rev-vdW-DF2 gives the neutral V_N defect (site 2 of 2) in BN in P-6m2, #187 (36 atoms per supercell) an average outward displacement of the defect's nearest neighbors of -0.078 angstrom and a maximum host-atom displacement Δr_max of 0.078 angstrom.

r2SCAN meta-GGA predicts that the (001) surface of AlCu in C2/m, #12 (13.0 Å thick layer) (remark: doubtful: it includes the strain energy of another functional's geometry) has a surface energy per unit area of 1.11 J/m^2.

In experiments on ZrNi (Cmcm), a = 3.262, b = 9.972, c = 4.103 Å (orthorhombic Cmcm, 300 K, powder XRD, on the paper's own axes). DFT (PBE) gives B33 ZrNi in Cmcm, #63 a lattice parameter along the a axis of 3.298 angstrom, a lattice parameter b of 10.00 angstrom, a c lattice constant of 4.075 angstrom, a theoretical density of 7.411 g/cm3, an average nearest-neighbor distance of 2.655 angstrom and a shortest interatomic distance d_min of 2.630 angstrom.

HSE06@PBE gives the neutral V_S defect (site 1 of 4) in W2MoS4Se2 in Cm, #8 (27 atoms per supercell) a calculated widest DOS gap near the Fermi level E_F of 0.970 eV and a calculated HOMO-LUMO gap of 0.970 eV.

DFT-LDA predicts that the neutral V_Ba defect in BaAl4 in I4/mmm, #139 (45 atoms per supercell) has an electronic density of states near the Fermi level (within about 0.4 eV) of 0.310 states/eV per atom.

DFT (PBEsol) predicts that the Y_Sr defect in SrNb3O6 in R3m, #160 (site fraction 1/7) has an electronic density of states near the Fermi level (within about 0.4 eV) of 0.438 states/eV per atom.

optB88-vdW gives Ta2VN3 in P-6, #174 (remark: doubtful) an electronic density of states near the Fermi level (within about 0.4 eV) of 0.299 states/eV per atom.

PET-OMat-S (machine-learned potential) gives the (100) surface of Rh2O3(II)-type In2O3 (8.0 Å thick layer) a surface energy per unit area of 0.98 J/m^2.

PBE+D3(BJ) gives a sheet of TiS2 in P-3m1, #164 (thickness 1 layer) a cleavage energy of 0.53 J/m^2.

r2SCAN meta-GGA predicts that the (010) surface of SnPbSTe in Cm, #8 (8.8 Å thick layer) has an electron affinity (EA) of 3.55 eV.

Experiment gives CuInSe2 (I-42d) a formation enthalpy of -200 kJ/mol. DFT (PBE) predicts that chalcopyrite CuInSe2 in I-42d, #122 has a formation enthalpy of -0.44 eV atom⁻¹.

r²SCAN+D4 gives the P_Te defect (next to 1 Hg and 3 Zn) in HgZnTe2 in P63mc, #186 (dopant: P, 25%) a calculated widest DOS gap near the Fermi level E_F of 0.436 eV and a calculated HOMO-LUMO gap of 0.000 eV.